Computed values

According to r2SCAN+U, rhombohedral Cr3FeO6 [R3, rhombohedral] has a cell volume per atom of 10 A^3/atom.

At the r2SCAN+rVV10 level, orthorhombic Co2TaAs3 [Pnma, orthorhombic] shows a cell volume per atom of 15 A^3/atom.

According to r2SCAN+rVV10, Zr3O7 [P-1] has a cell volume per atom of 12 A^3/atom.

At the DFT (r2SCAN) level, orthorhombic MnLaN2 [Pmmn, orthorhombic] shows a cell volume per atom of 13 A^3/atom.

According to DFT (r2SCAN), hexagonal Rh3LaB2 [P6/mmm, hexagonal] has a cell volume per atom of 14 A^3/atom. When Rh3LaB2 (P6/mmm) is measured, the volume is 13.63 Å³/atom (diffraction).

According to r2SCAN+rVV10, MgCN2 [I-42d] has a cell volume per atom of 13 A^3/atom.

According to DFT (r2SCAN), monoclinic InGe [P2_1/m, monoclinic] has a cell volume per atom of 25 A^3/atom.

At the DFT (r2SCAN) level, orthorhombic In2Ca2SrN4 [Pnnm, orthorhombic] shows a cell volume per atom of 17 A^3/atom.